Computed values

Formula & Symmetry & Functional & Calculated minimum direct band gap [eV] & expt. \\
\hline
ZrTiO4 & I41/a & DFT-LDA & 3.273 & ZrTiO4 (alloy, Pbcn): band gap 3.65 eV (diffuse reflectance at room temperature) \\